DFT results

compound, symmetry, system, functional, remark, result, experiment
CaYbCo4Ge4, Cmmm, -, SCAN, -, density of states within about 0.4 eV of the Fermi level 0.427 states/eV per atom, -
tetragonal intermetallic LaAgMg4In, "P4/mmm, no. 123", -, HSE06, -, density of states within about 0.4 eV of the Fermi level 0.414 states/eV per atom; highest zone-centre vibration of the computed cell 240.1 cm⁻¹, -
Mg2Y2Ag3Au, I4mm, -, HSE06, -, density of states within about 0.4 eV of the Fermi level 0.455 states/eV per atom; highest zone-centre vibration of the computed cell 209.9 cm⁻¹; energy of mixing from MgYAu2 and MgYAg2 in the P4/mmm structure -6.722 meV/atom, -
monoclinic intermetallic Sr2AgAl, "C2, no. 5", -, rMS-RPBEl, -, density of states within about 0.4 eV of the Fermi level 0.762 states/eV per atom, -
Mg2HfIn, C2/m, -, LDA, -, density of states within about 0.4 eV of the Fermi level 0.450 states/eV per atom, -
SrRu2SiAs, I4mm, -, PBEsol, doubtful: it relaxed to a cell whose proportions differ from the given one's by over 8%, density of states within about 0.4 eV of the Fermi level 0.472 states/eV per atom; highest zone-centre vibration of the computed cell 383.7 cm⁻¹, -
InSb, Cmcm, +1.2% biaxial strain in the (010) plane, LDA, -, density of states within about 0.4 eV of the Fermi level 0.430 states/eV per atom, -
BaSr2Ca2Mg, I-4m2, -, r2SCAN+SOC, -, density of states within about 0.4 eV of the Fermi level 1.166 states/eV per atom, -
hexagonal HfPt6Si4 (hafnium platinum silicide), "P-6m2, no. 187", -, optB88-vdW, -, density of states within about 0.4 eV of the Fermi level 0.315 states/eV per atom, -
orthorhombic PbSi7C2Ge6, "Imm2, no. 44", +0.8% axial strain in the [001] direction, BEEF-vdW, -, density of states within about 0.4 eV of the Fermi level 0.212 states/eV per atom, -
Sc2ZnAl, Cmmm, -, PBEsol, -, density of states within about 0.4 eV of the Fermi level 0.635 states/eV per atom, -
Sr2MgCdAl8, Immm, -, PBEsol+D3(BJ), -, density of states within about 0.4 eV of the Fermi level 0.475 states/eV per atom, -
RhCu5, P2/m, -, r2SCAN+D3(BJ)-ATM, -, density of states within about 0.4 eV of the Fermi level 0.522 states/eV per atom, -
B2 AlRh, -, -, r2SCAN-L, -, density of states within about 0.4 eV of the Fermi level 0.340 states/eV per atom, -
Ag10InSn, C2/m, +3% biaxial strain in the (001) plane, PBEsol, -, "density of states within about 0.4 eV of the Fermi level 0.263 states/eV per atom; mean in-plane stress, positive in tension 1.279 GPa", -
Fe3Ge, Pm-3n, -, r2SCAN+rVV10, -, density of states within about 0.4 eV of the Fermi level 0.426 states/eV per atom; spin polarisation near the Fermi level -37.05 %; largest spin moment on one atom 2.802 μB, "Fe3Ge (Pm-3m): ordered moment = 2.2 μB (for Fe, by magnetisation measurements)"